Calculated properties

Ti-Pd-Ag compound TiPd₂Ag (Pmmn, no. 59), (100) slab, film thickness 6.9 Å | PBE | surface energy 1.29 J/m2
SnGeSe₂ (Pmc2₁, no. 26), atomically thin sheet, 3-layer | HSE06@PBE (remark: doubtful) | ionization energy 4.09 eV
Se (Pm-3m) | PET-OMAD-S (machine-learned potential) | volume 21.6 Å³/atom; vs expt.: Se (P21/c): volume 30.13 Å³/atom (diffraction)
BiSnSbTe₄ (R3m, no. 160) | rev-vdW-DF2 | lattice constant a 4.407 Å | lattice constant c 41.67 Å | density 6.824 g/cm³ | mean distance to the nearest neighbour 3.102 Å | mean spacing of the layers 13.89 Å
pseudocubic cadmium indium selenide, neutral O in an interstitial position, 28-atom supercell, referenced to the pure elements | PBE | defect formation energy -0.14 eV
lead tin titanium oxide (Pb₂SnTiO₆) (I4/m, no. 87) | PBE | calculated smallest direct gap 2.226 eV
SnTiZr₂Pb₄O₁₂ (I4mm, no. 107) | PBEsol (remark: doubtful: the cell and its end members may not have kept one structure) | energy of mixing from Pb2ZrTiO6 and Pb2ZrSnO6 in the P4mm structure 0.209 meV/atom
GeSi₁₃ (R3m, no. 160) | PW91 | calculated widest gap near the Fermi level 0.567 eV | calculated gap between filled and empty levels 0.567 eV
Cd₃F₂BrCl₃ (Fmm2, no. 42) | PBEsol | density 3.779 g/cm³ | mean distance to the nearest neighbour 2.348 Å | lattice constant a 8.453 Å | lattice constant b 10.99 Å | lattice constant c 10.63 Å | mean distance from Br to its 3 nearest neighbours 2.749 Å
nickel monosilicide (Pmmn, no. 59), (010) slab, film thickness 13.1 Å | PBEsol | density of states within about 0.2 eV of the Fermi level 0.320 states/eV per atom
yttrium scandium indium nitride (YSc₂In₂N₅) (C2/m, no. 12), (100) slab, film thickness 4.7 Å | PBE | mean distance to the nearest neighbour 2.156 Å | distance between the film's outermost nuclei 3.585 Å | shortest distance between two atoms 2.042 Å
Zn-Zr compound ZnZr₂ (Fmmm, no. 69) | PBE | volume 20.5 Å³/atom
gallium antimonide, (110) slab, film thickness 8.8 Å | HSE06 | electron affinity 3.77 eV; vs expt.: electron affinity 4.06 eV (single crystal, (110) face, photoelectric threshold minus gap)
VGeSi (F222, no. 22) | MACE-MPA-0 (machine-learned potential) | energy of formation -0.29 eV/atom
ilmenite-type magnesium metatitanate | LDA | volume 10.0 Å³/atom; vs expt.: volume 10.25 Å³/atom (diffraction)
scandium tantalate (Pc, no. 7) | LDA (remark: doubtful) | hole mass (harmonic mean over directions) 3.810 m_e
cobalt (Fm3̄m, no. 225), (111) slab, film thickness 12.0 Å | PBEsol | net moment 1.64 μB/atom
GaIn₃Se₃S (P3m1, no. 156), substitutional Sb on the Se site (site 2 of 3), (0001) biaxial strain ε_∥ = -1.5% (ordered-cell indexing), 8.33% Sb | PBE+D3(BJ) | lattice constant a 3.867 Å | lattice constant c 16.53 Å | mean distance from the doped site to its 3 nearest neighbours 2.591 Å | change in volume per atom -0.428 %
Zr₃CN₂ (Immm, no. 71) | PET-OMAD-S (machine-learned potential) | transverse speed of sound in a polycrystal 4.494 km/s | elastic Debye temperature 646.3 K
Ca-La compound CaLa (Pm3̄m, no. 221) | PBEsol | lattice constant a 4.218 Å | density 3.960 g/cm³ | mean distance to the nearest neighbour 3.653 Å | mean distance from La to its 8 nearest neighbours 3.653 Å
orthorhombic dinickel silicide, substitutional Au on the Ni site (site 2 of 2), x_Au = 6.25% | r2SCAN | density of states within about 0.4 eV of the Fermi level 0.398 states/eV per atom
Sc₂SeTe₂ (R3̄m, no. 166), atomically thin sheet, layer number N = 1 | rev-vdW-DF2 | ionization energy 5.37 eV
post-perovskite calcium iridate | LAK | net moment 0.20 μB/atom; vs expt.: saturation moment per atom 0.008 μB (polycrystal, 5 K, SQUID magnetometry)
Si2CGe (R3m), under +0.5% of biaxial strain in the (0001) plane (on the ordered crystal's own axes) | LDA | density of states within about 0.4 eV of the Fermi level 0.205 states/eV per atom